We ran HSE06@PBE on normal spinel magnesium aluminium oxide (at 10 GPa) and found that its calculated band gap E$_{g}$ is 7.56 eV.
When trigonal S (elemental sulfur) (P3$_{2}$21, trigonal) is calculated with HSE06@PBE, the calculated minimum direct band gap is 3.092 eV.
When trigonal Mo$_{2}$WNbS$_{8}$ (P3m1, trigonal) (+2% biaxial strain in the (0001) plane, other dimensions held) is calculated with PBE+D3(BJ) (remark: doubtful), the N(E) within ~0.4 eV of E$_{F}$ is 0.190 states/eV per atom.
When Ni7Al2Sn2 (P-6m2) is calculated with DFT-LDA (remark: doubtful: it includes the strain energy of another functional's geometry), the ΔH$_{f}$ is -0.28 eV per atom.
We ran DFT (PBEsol) on RbLaCuO3 (Imm2) and found that its longest La bond length in the first coordination shell is 2.733 angstrom.
We ran DFT (PBEsol) on tetragonal ordered Mg$_{0.2}$Hg$_{0.8}$S (I-4m2, tetragonal) and found that its ΔH$_{f}$ is -0.44 eV per atom.
We ran DFT (PBEsol) on B2NP (R3m) and found that its elastic stiffness constant C$_{44}$ is 178.0 GPa.
We ran GFN1-xTB (tight binding) on orthorhombic ordered Hf$_{0.5}$Ti$_{1.5}$VN$_{3}$ (Pmm2, orthorhombic) and found that its incompressibility is 230 GPa.
We ran GFN1-xTB (tight binding) on monoclinic Pb$_{2}$SiSe$_{4}$ (P2$_{1}$/c, monoclinic) (+1% uniaxial strain along [001]) and found that its volume is 25.4 Å³ per atom. Measurements on unstrained Pb2SiSe4 (P21/c) find a volume of 27.97 Å³/atom (diffraction).
When monoclinic ordered Sc$_{0.25}$Al$_{0.25}$Ga$_{0.5}$N (Pm, monoclinic) (+5.4% shear strain between [001] and [100]) is calculated with PET-OMat-S (machine-learned potential), the energy relative to the unstrained structure is 8.937 meV atom⁻¹ and the shearing stress is 4.255 GPa.
When SrCa3Si8 (C222) (-3.6% uniaxial strain along [010]) is calculated with DFT (r2SCAN), the N(E) within ~0.4 eV of E$_{F}$ is 0.279 states/eV per atom and the uniaxial stress (tension positive) is -5.821 GPa.
When rhombohedral ordered MgTe$_{0.25}$Se$_{0.75}$ (R3m, rhombohedral) (-3% biaxial strain in the (0001) plane, other dimensions held) is calculated with SevenNet-0 (machine-learned potential), the energy relative to the unstrained structure is 17.83 meV atom⁻¹ and the mean in-plane stress (negative in compression) is -3.525 GPa.
When RuCuAl4 (P4/mmm) (+6.75% shear strain between [100] and [001]) is calculated with DFT (PBEsol), the average nearest-neighbor distance is 2.465 angstrom, the smallest first-neighbour distance of ruthenium is 2.462 angstrom and the longest Ru bond length in the first coordination shell is 2.699 angstrom.
When monoclinic B$_{4}$N$_{3}$Sb (C2/m, monoclinic) is calculated with rVV10, the volume is 13.1 Å³ per atom.
We ran SCAN on NiAs-type CrTe (P63/mmc) and found that its N(E) within ~0.2 eV of E$_{F}$ is 0.351 states/eV per atom, its Fermi-surface average of v$_{F}$ is 4.610 10⁵ m/s, its DOS spin polarization near E$_{F}$ is 99.99 % and its maximum atom-resolved spin moment is 3.989 Bohr magnetons. When it is measured, the ordered moment is 2.45 μB (NiAs type, for Cr).
When high-temperature clinoenstatite (magnesium metasilicate) (C2/c, monoclinic) (+0.5% uniaxial strain along [100]) is calculated with HSE06@PBE, the calculated band gap E$_{g}$ is 6.34 eV. In the lab, unstrained MgSiO3 (enstatite, Pbca) shows a band gap of 8.8 eV (300 K, normal-incidence specular reflectance).